{"compound": "Zr2Co3Al", "space_group": "R-3m", "method": "PET-OMat-S (machine-learned potential)", "mean atomic volume [Å3/atom]": 14}
{"compound": "Bi2O3", "space_group": "R3m", "method": "SevenNet-l3i5+D3(BJ) (machine-learned potential)", "mean atomic volume [Å3/atom]": 20, "lab value": "Bi2O3 (P-421c): volume = 16.88 Å³/atom (diffraction)"}
{"compound": "orthorhombic LaScO3", "space_group": "Pnma", "method": "DFT-HSE06", "mean atomic volume [Å3/atom]": 13, "lab value": "volume = 13.31 Å³/atom (diffraction)"}
{"compound": "Sc4AlN5", "space_group": "I4/m", "method": "DFT-r2SCAN", "mean atomic volume [Å3/atom]": 11}
{"compound": "ordered Ge₀.₂₅Si₀.₇₅", "space_group": "No. 12", "method": "DFT-PBEsol", "mean atomic volume [Å3/atom]": 21}
{"compound": "TaNiCo2Cu2", "space_group": "Imm2", "method": "optB88-vdW", "mean atomic volume [Å3/atom]": 12}
{"compound": "ScSbO₄", "space_group": "No. 65", "system": "-3% biaxial strain in the (010) plane", "method": "WC", "mean atomic volume [Å3/atom]": 11}
{"compound": "Sc₃GeTe₂", "space_group": "No. 164", "method": "AM05", "mean atomic volume [Å3/atom]": 23}
{"compound": "LaYRu2Ge2Si4", "space_group": "Amm2", "method": "DFT-HSE06", "mean atomic volume [Å3/atom]": 18}
{"compound": "ZnSc₂SSe₃", "space_group": "No. 1", "method": "PET-OMat-S (machine-learned potential)", "mean atomic volume [Å3/atom]": 28}
{"compound": "Li₂BaSe₂ (lithium barium selenide)", "space_group": "No. 164", "method": "PET-OMat-S+D3(BJ) (machine-learned potential)", "mean atomic volume [Å3/atom]": 25}
{"compound": "Ga₆P₂AsSb₃", "space_group": "No. 156", "method": "r²SCAN+SOC", "mean atomic volume [Å3/atom]": 25}
{"compound": "Ga₂AlP₂As", "space_group": "No. 44", "method": "PET-OMAD-S (machine-learned potential)", "mean atomic volume [Å3/atom]": 21}
{"compound": "Ir-Cu-Pd compound Ir₄CuPd₅", "space_group": "No. 10", "method": "DFT (LDA)", "mean atomic volume [Å3/atom]": 14}
{"compound": "Ta2O5", "space_group": "C2/m", "method": "DFT-r2SCAN", "remark": "doubtful: a label or description may not fit the structure that was computed", "mean atomic volume [Å3/atom]": 18, "lab value": "Ta2O5 (Pmmm): volume = 12.73 Å³/atom (diffraction)"}
{"compound": "Rb₄H₃I", "space_group": "No. 221", "method": "DFT-PBEsol", "mean atomic volume [Å3/atom]": 37}
{"compound": "delafossite YCuO₂", "space_group": "No. 166", "method": "WC", "mean atomic volume [Å3/atom]": 15}
{"compound": "Au₂CdSnTe₄ (gold cadmium tin telluride)", "space_group": "No. 121", "method": "DFT-HSE06", "mean atomic volume [Å3/atom]": 33}
{"compound": "Mg-Ir-Pt-In compound Mg₃Ir₂PtIn₃", "space_group": "No. 189", "method": "SevenNet-l3i5 (machine-learned potential)", "mean atomic volume [Å3/atom]": 18}
{"compound": "BaYCu₂Ge₂ (barium yttrium copper germanide)", "space_group": "No. 164", "method": "DFT (LDA)", "mean atomic volume [Å3/atom]": 21}
{"compound": "ZrTiGe (zirconium titanium germanide)", "space_group": "No. 189", "method": "DFT-PBEsol", "mean atomic volume [Å3/atom]": 18}
{"compound": "Si-III", "system": "-3% biaxial strain in the (001) plane", "method": "DFT-r2SCAN", "mean atomic volume [Å3/atom]": 17, "lab value": "unstrained Si (Ia-3): volume = 18.26 Å³/atom (diffraction)"}
{"compound": "Ti3Ir2CuGa2Al", "space_group": "Amm2", "method": "DFT-r2SCAN", "mean atomic volume [Å3/atom]": 15}
{"compound": "BeZn3Se2Te2", "space_group": "Pmm2", "method": "vdW-DF3-opt2", "mean atomic volume [Å3/atom]": 24}
{"compound": "Ta-Mo compound Ta₃Mo₅", "space_group": "No. 69", "method": "r²SCAN+SOC", "mean atomic volume [Å3/atom]": 16}
{"compound": "BaMgO₂ (barium magnesium oxide)", "space_group": "No. 129", "system": "at 12 GPa", "method": "DFT-r2SCAN", "mean atomic volume [Å3/atom]": 14}
{"compound": "In2AlGaS4", "space_group": "I-42m", "method": "DFT-HSE06", "mean atomic volume [Å3/atom]": 23}
{"compound": "Mg-Zn-Al compound MgZnAl", "space_group": "No. 107", "method": "HSE12s", "mean atomic volume [Å3/atom]": 18}
{"compound": "MnNi2SnN", "space_group": "P4/mmm", "method": "SevenNet-l3i5 (machine-learned potential)", "mean atomic volume [Å3/atom]": 12}
{"compound": "BaPb2MgO", "space_group": "P4/mmm", "method": "DFT (LDA)", "mean atomic volume [Å3/atom]": 26}
{"compound": "Ti-Cu-Zn-Ga compound TiCuZnGa", "space_group": "No. 47", "method": "DFT-r2SCAN", "mean atomic volume [Å3/atom]": 14}
{"compound": "Sn₂Si (tin silicide)", "space_group": "No. 12", "method": "DFT-HSE06", "mean atomic volume [Å3/atom]": 29}